Computed values

Task: estimate the MACE-MPA-0 (machine-learned potential) result for trigonal MnTaNb [P3m1].
Answer: V/N 15.5 A^3/atom

Task: estimate the r²SCAN result for trigonal Nb3MoAl2B2 [P3m1].
Answer: density ρ 6.285 g/cc, average distance from each atom to its closest neighbor 2.361 Å, a 3.155 Å, length of lattice vector c 13.79 Å and avg. NN distance at the Mo site (3 neighbors) 2.159 Å

Task: estimate the PBEsol result for Ag2GeSTe2 [Cmc21] (-1.6% uniaxial strain along [100]).
Answer: reflectance at 589 nm 29.75 %, refractive index at 589 nm 2.913, k at 589 nm 1.129, refractive index at 193 nm 1.519 and k at 193 nm 1.929

Q: What does PET-OMat-S (machine-learned potential) give for TaNbCN [R-3m] (remark: without LO-TO splitting)?
A: The ω_max(Γ) is 696 cm⁻¹.

Task: estimate the PET-OMat-S (machine-learned potential) result for monoclinic Pd5Cd [C2/m].
Answer: formation energy -0.18 eV atom⁻¹

Task: estimate the LDA result for tetragonal Sc5Co4Pb [P4/mmm].
Answer: K_0 106 GPa

Q: What does PBEsol give for ilmenite-type CaSnO3 (+1.5% shear strain between [1-100] and [11-20])?
A: The median optical transition energy E_med is 8.512 eV, the strain energy is 0.565 meV atom⁻¹ and the τ is 0.886 GPa.

Q: What does HSE06+D3 give for HSF [P212121]?
A: The calculated smallest direct gap is 3.695 eV.

Q: What does PBEsol give for monoclinic Li8WSe3O16 [P2]?
A: The V/N is 10.0 A^3/atom.

Task: estimate the PBEsol result for monoclinic Fe2Pd5 [C2/c].
Answer: V/N 13.9 A^3/atom

Q: What does PBEsol give for orthorhombic BaAgNaSe2 [Cmme] (on the lattice of BaAgCuSe2)?
A: The K_0 is 64 GPa.

Task: estimate the LDA result for C15 UAl2 (+2.4% uniaxial strain along [001]).
Answer: total magnetic moment per atom 0.61 μB per atom

Q: What does r2SCAN+D3(BJ) give for C2N4O4Te3 [C2/c]?
A: The V/N is 17.5 A^3/atom.

Task: estimate the r²SCAN result for orthorhombic RuIrNi4Si6 [Pmm2].
Answer: formation energy -0.47 eV atom⁻¹

Task: estimate the BLYP result for tetragonal NbRh4Al5 [P4/mmm].
Answer: density of states N(E) averaged over approximately E_F ± 0.2 eV 0.325 states/eV per atom

Q: What does r²SCAN give for monoclinic Ag2ZnSiO4 [Pc] (-0.8% biaxial strain in the (001) plane)?
A: The V/N is 12.9 A^3/atom.
As measured, unstrained Ag2ZnSiO4 (Pc) has a volume of 12.98 Å³/atom (diffraction).